With DFT-HSE06, we obtain for Na2MgSiS4 [I-42m] a calculated smallest direct gap of 4.574 eV. With HSE06+D3(BJ), we obtain for Ge3S2Se4 [P-3m1] a calculated smallest direct gap of 1.056 eV. Calculations on AlGa3N3P [Cm] with DFT-HSE06 yield a calculated smallest direct gap of 0.549 eV. With rSCAN, we obtain for BaTe [P63/mmc] a calculated smallest direct gap of 1.910 eV. With DFT (LDA), we obtain for MgCd3S2Se2 [R3m] (at 4.5 GPa) a calculated smallest direct gap of 0.820 eV. Calculations on H4SnNCl3 [R3] with HSE06+D3 yield a calculated smallest direct gap of 3.487 eV. Calculations on SrYCuS3 [Cmcm] with DFT-HSE06 yield a calculated smallest direct gap of 2.503 eV. With SOGGA11, we obtain for Cd2Be2S3Se [R3m] (-0.5% uniaxial strain parallel to [1-100]) a calculated smallest direct gap of 1.808 eV. With OFR2, we obtain for AlAsO4 [Cmmm] a calculated smallest direct gap of 1.491 eV. With PBE0-1/3, we obtain for BaZnO2 [Cmcm] a calculated smallest direct gap of 5.337 eV. Calculations on BaSrSn2Se4 [P2/m] with DD-r2SCANH yield a calculated smallest direct gap of 1.825 eV. With DFT-HSE06, we obtain for Ga2Al3P5 [Imm2] a calculated smallest direct gap of 2.323 eV. Calculations on LiZn2GaS4 [I-42m] with B3LYP yield a calculated smallest direct gap of 4.030 eV. Calculations on SrBiSe3 [C2/m] with TASK yield a calculated smallest direct gap of 1.989 eV. Calculations on HfZr2S2Se4 [P3m1] with HISS yield a calculated smallest direct gap of 2.064 eV. With DSH, we obtain for RbH2SI [Pmma] a calculated smallest direct gap of 6.745 eV. Calculations on AgZnInSe3 [Cm] with evGW0@r2SCAN yield a calculated smallest direct gap of 0.804 eV. Calculations on Be2Mg3Se5 [R3m] with DFT-PBEsol yield a calculated smallest direct gap of 2.535 eV. Calculations on InAlN2 [P3m1] with HSE06@PBE yield a calculated smallest direct gap of 2.052 eV. In experiments on Al0.5In0.5N (alloy, wurtzite, P63mc), the optical gap is 2.56 eV (film, sputtered on sapphire, degenerate n-type 10^20-10^21 cm-3, Burstein-Moss shifted). With DFT-HSE06, we obtain for Mg4N2BrI [R-3m] a calculated smallest direct gap of 1.334 eV and a hole mass (harmonic mean over directions) of 0.354 m_e. With DFT-HSE06, we obtain for In3P2As [P3m1] a calculated smallest direct gap of 1.016 eV. With DFT-PBEsol, we obtain for rock-salt SrO (uniaxially strained by +1% along [110], zero transverse strain) a calculated smallest direct gap of 3.270 eV. Measurements on SrO (Fm-3m) find a smallest direct gap of 5.79 eV (at X, at an unstated temperature, by optical measurements, on a single crystal). With GW (G0W0 from r2SCAN), we obtain for LaAlTe2 [Pm] (-3.6% uniaxial strain along [001], other dimensions held) a calculated smallest direct gap of 0.742 eV. Calculations on La2PbTiO6 [R-3] with DFT-HSE06 yield a calculated smallest direct gap of 3.286 eV. Calculations on SrMgTi2N4 [P4mm] with DSH yield a calculated smallest direct gap of 2.235 eV. With N12, we obtain for Pb2CaMoO6 [C2/m] a calculated smallest direct gap of 1.738 eV. With DFT-HSE06, we obtain for Na2PbS2 [P-3m1] a calculated smallest direct gap of 2.567 eV. Calculations on BiSb3Se6 [Cm] with SCAN+rVV10 yield a calculated smallest direct gap of 0.270 eV. With DFT-r2SCAN, we obtain for 2H-SiC [P63mc] a calculated smallest direct gap of 4.476 eV. As measured, SiC (3C, F-43m) has a smallest direct gap of 5.8 eV (X5v-X1c critical point transition, assigned with band calculation, reflectivity). Calculations on GeSi2 [P-3m1] ((0001) plane strained biaxially by -0.5%) with GLLB-SC yield a calculated smallest direct gap of 1.771 eV. With TM, we obtain for HfTi2S6 [P-31m] a calculated smallest direct gap of 0.874 eV. With MS-PBEl, we obtain for CdGaSbSe [R3m] ((0001) plane strained biaxially by -1%) a calculated smallest direct gap of 0.266 eV.